Calculated properties

MACE-MPA-0 (machine-learned potential) predicts that La2NiScO6 (P4/mmm) (remark: without LO-TO splitting) has a top zone-centre optical mode of 694 1/cm.
PBEsol gives beta-MoSi2 ([1-100] axis strained uniaxially by +2.4%) a mean transverse normal strain of -0.442 %.
GFN1-xTB (tight binding) gives hexagonal NbTi9 (P-6m2, hexagonal) ([0001] axis strained uniaxially by -1.5%) a cell volume per atom of 17 Å³/atom.
r²SCAN predicts that tetragonal C2La ([001] axis strained uniaxially by +0.8%) has a cell volume per atom of 17 Å³/atom. Measurements on unstrained C2La (I4/mmm) find a volume of 16.95 Å³/atom (diffraction).
rev-vdW-DF2 predicts that monoclinic B5InN6 (Cm, monoclinic) (remark: doubtful) has a hole conductivity effective mass (directional harmonic mean) of 1.201 m_e.
PBE predicts that ScIn3N4 (Cm) has a hole conductivity effective mass (directional harmonic mean) of 0.303 m_e.
PBEsol gives orthorhombic CoNi4Si10 (Immm, orthorhombic) ((100) plane strained biaxially by -2%) a cell volume per atom of 13 Å³/atom.
SevenNet-l3i5 (machine-learned potential) gives hexagonal B4CrMo (P6/mmm, hexagonal) a cell volume per atom of 8 Å³/atom.
r²SCAN predicts that rhombohedral Al2LuO6Y (R32, rhombohedral) has a hole conductivity effective mass (directional harmonic mean) of 0.929 m_e.
PBEsol predicts that rhombohedral NiO (R-3m, rhombohedral) has a c44 of 103.1 GPa, a highest spin magnetic moment among all atomic sites of 1.263 μ_B, a ν (Hill average) of 0.346, a longitudinal sound velocity vl (polycrystalline) of 6.784 km s⁻¹, a transverse elastic wave velocity in the polycrystal of 3.294 km s⁻¹ and a Debye temperature from elastic constants of 535.0 K. As measured, it has an ordered moment of 2 μB (rhombohedral, for Ni, neutron diffraction), a Poisson's ratio of 0.28 (single crystal, 298 K, Voigt-Reuss-Hill average of measured pseudocubic elastic constants), a longitudinal speed of sound of 6.58 km/s (trigonal, single crystal, 296 K, Hill average from single-crystal constants, ultrasonic pulse), a transverse speed of sound of 3.614 km/s (trigonal, single crystal, 300 K, Hill average from single-crystal constants, ultrasonic pulse) and a Debye temperature of 571.8 K (trigonal, single crystal, 300 K, from elastic constants, ultrasonic pulse).
PBE gives orthorhombic Ge8Lu4Pd (Pmm2, orthorhombic) (pressure: 10 GPa) a cell volume per atom of 18 Å³/atom.
PBEsol gives GaAlO3 (Cm) (+2% biaxial strain in the (001) plane) (remark: doubtful) a hole conductivity effective mass (directional harmonic mean) of 5.138 m_e.